DFT results

N2Ni3 (R-3c) was studied in HSE06 (remark: doubtful: it relaxed to a cell whose proportions differ from the given one's by over 8%), where its atomic volume equals 9 Å³ per atom.
YNi4B (P6/mmm) (+0.5% biaxial strain in the (0001) plane) was studied in SevenNet-l3i5 (machine-learned potential), where its atomic volume equals 13 Å³ per atom.
ordered Ga0.5Al0.5N (C2/m) was studied in PBEsol, where its atomic volume equals 9 Å³ per atom.
AgNb4Ru5 (C2/m) was studied in r2SCAN+rVV10, where its atomic volume equals 16 Å³ per atom.
Within PBEsol, Cd2ZnS2Se (P3m1) (at 4.5 GPa) is found to have an atomic volume of 22 Å³ per atom.
Ba2CaMgCd2Sb2As2 (Cm) was studied in PET-MAD-S 1.6 (machine-learned potential), where its atomic volume equals 30 Å³ per atom.
VCr7 (P4/mmm) was studied in HSE12, where its atomic volume equals 11 Å³ per atom.
Within SevenNet-l3i5 (machine-learned potential), AlCuSSe (I212121) (+2% equibiaxial strain in (010)) is found to have an atomic volume of 21 Å³ per atom.
When unstrained In2Te3 (F-43m) is measured, the volume is 35.18 Å³/atom (diffraction). Bi2Te3-type In2Te3 (R-3m) (+1.5% uniaxial strain along [11-20]) was studied in HSE06+D3(BJ), where its atomic volume equals 29 Å³ per atom.
Within MACE-MPA-0 (machine-learned potential), O8PbZn7 (P3m1) is found to have an atomic volume of 13 Å³ per atom.
Within PBEsol, BaO6SrTaY (I-4) is found to have an atomic volume of 14 Å³ per atom.
In experiments on CoTa2 (I4/mcm), the volume is 15.49 Å³/atom (diffraction). CoTa2 (I4/mcm) was studied in EAM (force field), where its atomic volume equals 16 Å³ per atom.
Ba3GeS4 (P4/mmm) was studied in MACE-MPA-0 (machine-learned potential), where its atomic volume equals 31 Å³ per atom.
ordered Hf2.5Zr0.5Se4 (P1) (-0.5% uniaxial strain parallel to [001]) was studied in PET-MAD-S 1.6 (machine-learned potential), where its atomic volume equals 22 Å³ per atom.
AuLa2Ni2 (Cmmm) (-0.8% equibiaxial strain in (001)) was studied in GAM, where its atomic volume equals 23 Å³ per atom.
Within rev-vdW-DF2, Bi4GeSnTe8 (Cm) is found to have an atomic volume of 33 Å³ per atom.
FeSi-type cobalt monogermanide (-1.2% equibiaxial strain in (001)) was studied in vdW-DF2, where its atomic volume equals 14 Å³ per atom.
Within PBEsol, Ba2O6YZr (C2/m) (+2.25% equibiaxial strain in (010)) is found to have an atomic volume of 16 Å³ per atom.
When unstrained C5FeO5 (C2/c) is measured, the volume is 16.01 Å³/atom (diffraction). Within HSE06+D3, C5FeO5 (C2/c) (-2% equibiaxial strain in (001)) is found to have an atomic volume of 16 Å³ per atom.
Measurements on unstrained ZnPo (F-43m) find a volume of 31.39 Å³/atom (diffraction). wurtzite zinc polonide (+2% equibiaxial strain in (0001)) was studied in r2SCAN, where its atomic volume equals 33 Å³ per atom.
BiCu3 (P63/mmc) was studied in r2SCAN, where its atomic volume equals 16 Å³ per atom.
Hf3MnSc3SeTe (P-6) (ferromagnetic) was studied in PBEsol, where its atomic volume equals 20 Å³ per atom.
Ba2BiO6Os (R-3) was studied in PBEsol, where its atomic volume equals 15 Å³ per atom.
Experiment gives S (Pnnm) a volume of 26.05 Å³/atom (diffraction). cyclododecasulfur (sulfur) was studied in rev-vdW-DF2, where its atomic volume equals 25 Å³ per atom.
Ag4Au3Cu2Sn3 (P3m1) was studied in PET-MAD-S 1.6 (machine-learned potential), where its atomic volume equals 19 Å³ per atom.
Al5GaInP7 (R3m) (+1% equibiaxial strain in (0001)) was studied in PET-OMat-S (machine-learned potential), where its atomic volume equals 22 Å³ per atom.
Within PET-OMAD-S (machine-learned potential), CdPb4S5 (I4/mmm) (-1% uniaxial strain along [100]) is found to have an atomic volume of 25 Å³ per atom.
Measurements on unstrained AgAlS2 (I-42d) find a volume of 20.80 Å³/atom (diffraction). Within AM05, chalcopyrite silver aluminum sulfide (I-42d) (+1% equibiaxial strain in (100)) is found to have an atomic volume of 21 Å³ per atom.
HoCoC (P42/mmc) was studied in r2SCAN, where its atomic volume equals 15 Å³ per atom.
Measurements on TiO2 (P42/mnm) at ambient pressure find a volume of 10.41 Å³/atom (diffraction). Within GFN1-xTB (tight binding), titanium dioxide (TiO2) (P63/mmc) (pressure: 2 GPa) is found to have an atomic volume of 21 Å³ per atom.
AgNiSi2Zr (I-4m2) was studied in r2SCAN+rVV10, where its atomic volume equals 15 Å³ per atom.
BrI2Li3 (Imm2) was studied in PET-OMat-S (machine-learned potential), where its atomic volume equals 31 Å³ per atom.